Simulation summary

At the GGA-PBE level, HfZrNb2O8 (space group P-4m2) (+2% biaxial strain in the (001) plane) shows an energy relative to the unstrained structure of 14.59 meV/atom and an average in-plane stress (tensile positive) of 10.63 GPa.
According to GFN1-xTB (tight binding), MoSSe (space group P63mc) (remark: doubtful: it relaxed to a cell whose proportions differ from the given one's by over 8%) has a softest optical mode frequency at q = 0 (negative if unstable) of 17.58 1/cm.
According to PET-OMat-S (machine-learned potential), a 2D slab of NbSn2SSe5 (-1% biaxial strain in its plane) has an energy relative to the unstrained structure of 1.664 meV/atom and a mean in-plane 2D stress (positive = tensile) of -0.644 N/m.
At the GGA-PBEsol level, ordered NiSi0.5Ge0.5 (space group Pmc21, no. 26) shows a unit-cell edge length a of 3.390 Å, a lattice parameter b of 5.636 Å, a c-axis lattice parameter of 5.218 Å, a theoretical density of 7.266 g/cm³ and an average nearest-neighbor distance of 2.291 Å.
At the PBE+U level, TiBiFe2O6 (space group R3, no. 146) (-0.8% uniaxial strain along [0001]) shows a net magnetization of 0.1 μB per atom.
According to HSE, a 2D slab of Ga2BiSb3Te9 (remark: doubtful: the step to a band edge, which was taken from another method's bands, may not hold here) has an E_vac − E_VBM of 5.3 eV.
At the rev-vdW-DF2 level, MoReSe4 (space group P-6m2, no. 187) shows a density of states within about 0.2 eV of the Fermi energy of 0.592 states/eV per atom, a spin polarisation in the vicinity of the Fermi level of 9.58 % and a largest on-site spin moment of 0.282 Bohr magnetons.
At the GGA-PBEsol level, M'-type YTaO4 (+1.2% biaxial strain in the (010) plane) shows a volume per atom of 12 Å³ per atom. Experiment gives unstrained YTaO4 (P2/c) a volume of 12.21 Å³/atom (diffraction).